Computed values

DFT-LDA gives magnesia (Fm-3m) ([001]–[110] shear strain: +1.5%) (remark: without LO-TO splitting) a top zone-centre optical mode of 416 cm^-1. In experiments on unstrained MgO (rocksalt, Fm-3m), the highest zone-centre phonon is 396.5 cm⁻¹ (single crystal, 295 K, infrared reflectance). HSE predicts that Zn2STe (P3m1) (+2% [11-20] uniaxial strain) (remark: without LO-TO splitting) has a top zone-centre optical mode of 324 cm^-1. HSE predicts that BaSr2NiO4 (C2/c) (at p = 5 GPa) (remark: without LO-TO splitting) has a top zone-centre optical mode of 655 cm^-1. r²SCAN gives K2SCl4IBr (I4) (remark: without LO-TO splitting) a top zone-centre optical mode of 332 cm^-1. PET-OMat-S+D3(BJ) (machine-learned potential) gives Al3NP2 (P3m1) (remark: without LO-TO splitting) a top zone-centre optical mode of 672 cm^-1. HSE predicts that Li2BaI4 (C2/m) (remark: without LO-TO splitting) has a top zone-centre optical mode of 299 cm^-1. r²SCAN gives Fe5Al2 (R-3m) (remark: without LO-TO splitting) a top zone-centre optical mode of 374 cm^-1. SevenNet-l3i5 (machine-learned potential) predicts that tau-MnAl (P4/mmm) (-2.4% biaxial strain in the (110) plane, other dimensions held) (remark: without LO-TO splitting) has a top zone-centre optical mode of 343 cm^-1. GGA-PBEsol predicts that CaPdO3 (P6322) (remark: without LO-TO splitting) has a top zone-centre optical mode of 609 cm^-1. Stillinger-Weber (force field) predicts that Hg2ZnSeTe2 (Imm2) (at p = 3 GPa) (remark: without LO-TO splitting) has a top zone-centre optical mode of 309 cm^-1. r²SCAN gives GaAl2P2Sb (I-4m2) (remark: without LO-TO splitting) a top zone-centre optical mode of 423 cm^-1. GGA-PBEsol gives Ga3Al2AsSb4 (Imm2) (-0.75% [010] uniaxial strain) (remark: without LO-TO splitting) a top zone-centre optical mode of 341 cm^-1.